DFT results

caesium hexafluoroarsenate (#148), using the RbAsF$_6$ cell parameters
functional: HSE06
theoretical min. direct gap: 8.063 eV

yttrium(III) chloride (#176), at 3 GPa
functional: HSE06@PBE
theoretical min. direct gap: 5.610 eV

BiSbSe$_2$Te (#10)
functional: GW (G₀W₀@PBE)
theoretical min. direct gap: 0.524 eV
lab value: BiSbSe2Te (tetradymite solid solution, R-3m): band gap = 0.3 eV (77 K, scanning tunneling spectroscopy)

HfO$_6$Pb$_2$Ti (#25), biaxially strained by -1.6% in the (001) plane
functional: r2SCANh
remark: doubtful: the k-points may have missed a band edge, or a crossing of bands
theoretical min. direct gap: 3.548 eV

Ag$_2$Mg$_3$Te$_4$ (#215)
functional: rev-vdW-DF2
theoretical min. direct gap: 0.855 eV

ZrSi5C6 (P3m1), on the lattice of TiSi5C6
functional: LDA
theoretical min. direct gap: 0.656 eV

Ba2TiSnO6 (Fm-3m), +1.6% biaxial strain in the (001) plane
functional: LDA (VWN)
theoretical min. direct gap: 2.796 eV

Mo$_3$SSe$_4$Te (#8)
functional: PBE+D3(BJ)
theoretical min. direct gap: 1.182 eV

cesium strontium iodide (#221)
functional: PBEsol
theoretical min. direct gap: 3.738 eV

Ge2ZrTiO6 (I4mm), at 15 GPa
functional: HSE06
theoretical min. direct gap: 3.166 eV

P$_4$PdZn (#7), under uniaxial strain of -3% in the [001] direction
functional: HSE06@PBE
theoretical min. direct gap: 1.335 eV

hafnium(IV) chloride (#13), under uniaxial strain of -0.5% in the [001] direction
functional: HSE06@PBE
theoretical min. direct gap: 5.412 eV

monoclinic zirconium oxide
functional: r2SCAN
theoretical min. direct gap: 4.165 eV
lab value: smallest direct gap = 5.3 eV (monoclinic, electron energy loss spectroscopy)

SSeSi (#156), +2.25% shear, axes [1$\bar{1}$00] and [0001]
functional: r2SCAN+D3(BJ)-ATM
theoretical min. direct gap: 1.771 eV

BrGe$_2$IP$_2$Sn$_2$, nanosheet, in-plane strain: +0.75%, biaxial
functional: HSE06
theoretical min. direct gap: 1.495 eV

PtS$_4$Sn (#10), biaxially strained by -2% in the (100) plane
functional: PBE
theoretical min. direct gap: 1.332 eV